Computed values

With GGA-PBEsol, we obtain for quartz-type germanium dioxide (remark: doubtful) a direction-averaged hole mass mh (harmonic mean) of 5.043 mₑ.

Calculations on SrPb3 (space group Pm-3m) with SCAN (remark: doubtful: it includes the strain energy of another functional's geometry) yield an enthalpy of formation of -0.50 eV atom⁻¹.

With PET-OMAD-S (machine-learned potential), we obtain for W4Mo (space group Fmmm) a mean atomic volume of 15.6 Å³/atom.

With HSE, we obtain for Sb_P in a sheet of phosphorus (P) (with 3.12% antimony and +0.8% equibiaxial strain in the sheet plane) (remark: doubtful) an E_vac − E_VBM of 5.37 eV.

With GGA-PBE, we obtain for the (100) IrCoGeSi surface (space group P2₁) (14.1 Å thick) an electron work function of 4.61 eV.

Calculations on the (010) surface of TiNbSi4 (space group P21/m) (3.6 Å film) with GGA-PBEsol yield a mean distance to the closest neighbouring atom of 2.442 Å, a film thickness measured between the outermost atomic centers of 2.152 Å and a smallest interatomic separation of 2.356 Å.

With SevenNet-l3i5 (machine-learned potential), we obtain for the (100) surface of CoAuSi2 (space group Pmn21) (5.3 Å film) a surface energy per unit area of 1.06 J/m2.

With DFT-LDA, we obtain for the (0001) α-gallium oxide surface (space group R3̄c) (6.8 Å thick) (remark: doubtful: it includes the strain energy of another functional's geometry) a surface energy per unit area of 1.33 J/m2.

With PET-OMat-S (machine-learned potential), we obtain for ScInGa2B4N8 (space group C2) an enthalpy of formation of -0.65 eV atom⁻¹.

Calculations on the (0001) surface of Mn3Fe4 (space group R-3m) (11.2 Å film) with r²SCAN yield a density of electronic states g(E) within roughly 0.2 eV on either side of the Fermi level of 0.871 states/eV per atom, a spin polarisation in the vicinity of the Fermi level of 11.96 % and a largest atomic spin magnetic moment of 3.092 Bohr magnetons.

With GGA-PBEsol, we obtain for the (001) C49-titanium disilicide surface (5.4 Å thick) an electron work function of 4.49 eV. Experiment gives TiSi2 (Fddd) a work function of 3.95 eV.

Calculations on the (110) Fe₂PtNi₃ surface (space group P4/mmm) (5.4 Å thick) with WC yield a density of electronic states g(E) within roughly 0.2 eV on either side of the Fermi level of 1.214 states/eV per atom, a spin polarisation in the vicinity of the Fermi level of -50.31 % and a largest atomic spin magnetic moment of 3.089 Bohr magnetons.

Calculations on chalcopyrite silver gallium telluride with r²SCAN yield a stiffness matrix element C44 of 25.29 GPa, a Hill-averaged Poisson ratio of 0.323, a polycrystalline longitudinal elastic wave velocity vl of 3.495 km/s, a transverse acoustic velocity vT in polycrystalline form of 1.789 km/s and a θD from elastic constants of 190.6 K. Measurements on it find a longitudinal speed of sound of 2.99 km/s and a Debye temperature of 212 K (chalcopyrite).

Calculations on the (112̄0) ordered ZnS₀.₅Se₀.₅ surface (space group P3m1) (5.8 Å thick) with GGA-PBEsol yield an E_vac − E_VBM of 6.07 eV.

Calculations on ZrHfGeSiO₈ (space group Pmmm) with AM05 yield a direction-averaged hole mass mh (harmonic mean) of 2.259 mₑ.

Calculations on a slab model of the (100) surface of BaAl₄ (~9 Å thick, outermost Al replaced by Zn) with GGA-PBE yield a density of electronic states g(E) within roughly 0.2 eV on either side of the Fermi level of 0.564 states/eV per atom.

With PET-OMat-S (machine-learned potential), we obtain for Cd4Mg3ZnSe3Te5 (space group Pm) a Voigt–Reuss–Hill shear modulus of 14.33 GPa, a Young's modulus (Voigt–Reuss–Hill average) of 38.23 GPa, a max. Γ phonon freq. (computed cell) of 275.5 cm^-1, a Cd₄Zn₄Se₃Te₅–Cd₄Mg₄Se₃Te₅ mixing energy (Pm endmembers as reference) of 6.900 meV per atom, a Hill-averaged Poisson ratio of 0.334 and a polycrystalline longitudinal elastic wave velocity vl of 3.481 km/s.

Calculations on Cr5Te5S3 (space group Cm) with HSE yield a calculated band gap of 0.00 eV.

With PET-OMat-S (machine-learned potential), we obtain for IrPt₃GeSi₃ (space group Pm) a Voigt–Reuss–Hill shear modulus of 71.51 GPa, a Young's modulus (Voigt–Reuss–Hill average) of 189.2 GPa and a Hill-averaged Poisson ratio of 0.323.

Calculations on BaCaSn₂O₆ (space group Fm3̄m) with SevenNet-0 (machine-learned potential) yield a mean atomic volume of 14.1 Å³/atom.

With GGA-PBEsol, we obtain for Cd₃MgZn₂S₄Se₂ (space group P3m1) a Cd₃Zn₃S₄Se₂–Cd₃Mg₃S₄Se₂ mixing energy (P3m1 endmembers as reference) of 13.45 meV per atom.

Calculations on V_Li× in lithium chloride (LiCl) (space group Immm) (biaxially strained by -2% in the (110) plane, cell of 32 atoms) with GGA-PBEsol yield a calculated widest gap in the density of states around EF of 6.445 eV and a calculated highest occupied to lowest unoccupied eigenvalue gap of 0.000 eV. Measurements on undoped LiCl (rock-salt, Fm-3m) find a band gap of 9.5 eV (approximate).

With HSE, we obtain for Ge_In in ε-indium sulfide (1 out of 12) (remark: doubtful) a calculated widest gap in the density of states around EF of 0.659 eV, a calculated highest occupied to lowest unoccupied eigenvalue gap of 0.000 eV, a total spin magnetic moment of the cell of 0.500 Bohr magnetons and a largest atomic spin magnetic moment of 0.113 Bohr magnetons. Measurements on undoped In2S3 (I41/amd) find a band gap of 2.1 eV.

Calculations on Kᵢ× in KLiTa₂O₆ (space group R3) (pure-element reservoirs, 30-atom supercell) with GGA-PBEsol yield a ΔEf of -0.27 eV.